DFT results

According to LDA, Pt2Se3Te (P3m1) has a DOS near EF (about ±0.2 eV) of 0.556 states/eV per atom. According to revPBE, Ti2W2AlC3 (P3m1, no. 156) (uniaxially strained by -2% along [0001]) has a DOS near EF (about ±0.4 eV) of 0.285 states/eV per atom. According to HSE, Al3P2Sb (P3m1) (on the lattice of Ga3P2Sb) has a theoretical smallest valence-to-conduction band gap at the same k-point of 1.294 eV. According to WC, Pb2ZrTaO6 (P4/mmm, no. 123) ((001) plane strained biaxially by -0.75%) has a DOS near EF (about ±0.2 eV) of 0.425 states/eV per atom, an E_strain of 1.963 meV/atom and an avg. in-plane stress (+ = tension) of -2.989 GPa. At the WC level, calcite CaCO3 (R-3c) shows a theoretical band gap of 5.0 eV. According to LDA, HfZrSnS6 (P3m1) (-2% biaxial strain in the (0001) plane) has an electron effective mass m* of 0.44 m_0. According to revPBE, YRu3Al2 (P6/mmm, no. 191) has a V/N of 17 A^3/atom. According to PET-OMat-S (machine-learned potential), KMgBi (P4/nmm) has a V/N of 35 A^3/atom. At the PBE+D3(BJ) level, MoReSn2S8 (P3m1, no. 156) ((0001) plane strained biaxially by -1.5%) shows a DOS near EF (about ±0.4 eV) of 0.247 states/eV per atom, an E_strain of 6.804 meV/atom and an avg. in-plane stress (+ = tension) of -3.709 GPa. According to r²SCAN, CuCrTiS4 (Imma, no. 74) ((100) plane strained biaxially by +1%) has a V/N of 18 A^3/atom. At the HSE06@PBE level, Ga7AlP8 (P-4m2, no. 115) shows a theoretical band gap of 2.2 eV. According to LDA, MgCdZn4S6 (R3m, no. 160) has a directionally averaged hole effective mass (harmonic mean) of 0.547 m_0. According to GGA-PBE, a sheet of YInS2Cl2 (remark: doubtful) has an electron affinity χ of 4.2 eV. At the r²SCAN level, Ti3CN2 (Fmmm) shows a crystal density of 5.225 g/cm^3 and a ⟨dNN⟩ of 2.120 Å. According to PET-MAD-S 1.6 (machine-learned potential), Sn3S2Te (P-3m1) has a V/N of 27 A^3/atom. At the GGA-PBEsol level, ScAuSTe (Pmm2, no. 25) shows a V/N of 22 A^3/atom. As measured, unstrained GaP (F-43m) has a smallest direct gap of 2.78 eV (E0 end point of the alloy series). At the PBE+D3 level, zinc-blende GaP (using the AlP cell parameters) shows a theoretical smallest valence-to-conduction band gap at the same k-point of 1.805 eV. According to HSE, a free-standing 2D crystal of BiI3 has a theoretical band gap of 3.3 eV. According to WC, AgIn4 (C2/m, no. 12) (using the CuIn4 cell parameters) has a DOS near EF (about ±0.2 eV) of 0.427 states/eV per atom. At the LDA level, AlBSb2 (R3m, no. 160) ((0001) plane strained biaxially by +1.5%) shows a theoretical band gap of 0.0 eV. In experiments on CdFe2O4 (alloy, Fd-3m), the smallest direct gap is 2.1 eV (film, 130 nm, optical absorption). At the HSE level, CdFe2O4 (I41/amd, no. 141) shows a theoretical smallest valence-to-conduction band gap at the same k-point of 2.987 eV and a highest spin magnetic moment among all atomic sites of 4.213 μB. According to GGA-PBE, Ni4PtSi3 (R3, no. 146) has an E_f of -0.4 eV per atom. In the lab, ZnS (F-43m) shows a volume of 19.78 Å³/atom (diffraction). According to PET-OMat-S (machine-learned potential), zinc-blende ZnS (F-43m) has a V/N of 20 A^3/atom. According to GGA-PBEsol, Ti3Mn3InSb (Amm2) (+2.4% biaxial strain in the (001) plane) (remark: doubtful) has a unit-cell parameter a of 4.555 Å, a cell length b of 6.309 Å, a lattice parameter c of 8.847 Å, a crystal density of 7.119 g/cm^3, a ⟨dNN⟩ of 2.531 Å and a shortest center-to-vertex distance in the Ti coordination polyhedron of 2.416 Å.